First-principles data

(010) monoclinic ordered In$_{0.8}$Ga$_{0.2}$As$_{0.4}$Sb$_{0.6}$ surface (Cm), 8.9 Å thick | r²SCAN | computed smallest direct gap 1.132 eV
rhombohedral MgInAlO$_{4}$ (R3m) | PBEsol | computed smallest direct gap 2.784 eV
(0001) beta-Si$_{3}$N$_{4}$ surface, 5.8 Å thick | HSE06@PBE | computed smallest direct gap 3.723 eV; vs experiment: bulk Si3N4 (Fd-3m): band gap 5.05 eV
alpha-As$_{2}$Se$_{3}$, isolated sheet, layer count 2 | PBE+D3 | computed smallest direct gap 1.776 eV; vs experiment: bulk As2Se3 (phase not stated): smallest direct gap 2.0 eV (single crystal, 300 K, optical absorption)
(001) NaCl-type SrS surface, 14.8 Å thick | r²SCAN | computed smallest direct gap 2.770 eV; vs experiment: bulk SrS (NaCl type, Fm-3m): smallest direct gap 4.83 eV (single crystal, 2 K, direct gap at X point)
trigonal ordered Cd$_{0.5}$Zn$_{0.5}$Te (P3m1) | PBE0@PBE | computed smallest direct gap 2.186 eV
(11$\bar{2}$0) trigonal ordered Mg$_{0.25}$Cd$_{0.5}$Zn$_{0.25}$O surface (P3m1), 6.8 Å thick | LDA | computed smallest direct gap 1.032 eV
Na2HCl, (11-20) film, about 7 Å thick ({110} on the underlying cubic axes) | WC | computed smallest direct gap 3.442 eV
trigonal MoSeTe (P$\bar{3}$m1), isolated sheet, layer count 2 | LDA | computed smallest direct gap 1.304 eV
rock-salt SrSe (Fm-3m), (110) surface, 13.2 Å film | r²SCAN | computed smallest direct gap 2.435 eV; vs experiment: bulk SrSe (NaCl type, Fm-3m): smallest direct gap 4.47 eV (single crystal, 2 K, direct gap at X point)
trigonal Mg$_{2}$SnS$_{3}$ (P$\bar{3}$m1) | HSE06@PBE | computed smallest direct gap 2.106 eV
(100) orthorhombic Ga$_{3}$As$_{2}$Sb surface (Imm2), 6.2 Å thick | PBE0@PBE | computed smallest direct gap 1.902 eV
AlBP2 (P3m1), (11-20) surface, 3.5 Å film | HSE06@PBE | computed smallest direct gap 1.992 eV
(110) B2 CsCl surface, 14.1 Å thick | r²SCAN | computed smallest direct gap 5.157 eV; vs experiment: bulk CsCl (Pm-3m): band gap 8.3 eV
trigonal Ge$_{2}$SbInS$_{5}$ (P3m1) | HSE06@PBE | computed smallest direct gap 1.207 eV
(110) rutile HfO$_{2}$ surface, 6.9 Å thick | HSE06 | computed smallest direct gap 5.586 eV; vs experiment: bulk HfO2 (monoclinic, P21/c): smallest direct gap 5.61 eV (powder, 300 K, diffuse reflectance)